Task: estimate the rev-vdW-DF2 result for SnPb3O4 [I4mm] (+2.4% biaxial strain in the (001) plane).
Answer: volume 20.0 Å³/atom

Q: What does PET-OMat-S (machine-learned potential) give for trigonal Al2Ga2PSb3 [P3m1, #156] (ε_biax = -1.5% in the (0001) plane)?
A: The volume is 27.0 Å³/atom.

Q: What does PET-OMat-S (machine-learned potential) give for monoclinic In3N4Y [C2/m, #12]?
A: The volume is 13.5 Å³/atom.

Q: What does LDA give for rhombohedral ordered Mg0.5Zn0.5O [R-3m, #166] (ε_biax = -0.8% in the (0001) plane)?
A: The volume is 9.3 Å³/atom.

Q: What does PET-OMat-S (machine-learned potential) give for hexagonal C2NbSi [P6_3mc, #186] (uniaxially strained by -0.8% along [11-20])?
A: The volume is 12.4 Å³/atom.

Q: What does rVV10 give for monoclinic HfPdTe4 [P2/m, #10]?
A: The volume is 29.3 Å³/atom.

Q: What does PET-OMat-S (machine-learned potential) give for tetragonal MoRu [P4/mmm, #123]?
A: The volume is 14.8 Å³/atom.

Q: What does PBEsol give for Fe3CoPt3Ni5 [Pmm2]?
A: The volume is 11.9 Å³/atom.

Q: What does rigid-ion Morse (force field) give for tetragonal Al2BaO6Zr [I-42m, #121]?
A: The volume is 10.8 Å³/atom.

Task: estimate the PET-OMat-S+D3(BJ) (machine-learned potential) result for orthorhombic ordered W0.75Mo0.25S2 [Imm2, #44].
Answer: volume 17.6 Å³/atom

Task: estimate the PBEsol result for rock-salt ScAs [Fm-3m].
Answer: volume 19.9 Å³/atom
When ScAs (Fm-3m) is measured, the volume is 20.39 Å³/atom (diffraction).

Q: What does PBE give for rhombohedral ordered GaP0.25As0.75 [R3m, #160] (uniaxially strained by -1.5% along [0001])?
A: The volume is 22.8 Å³/atom.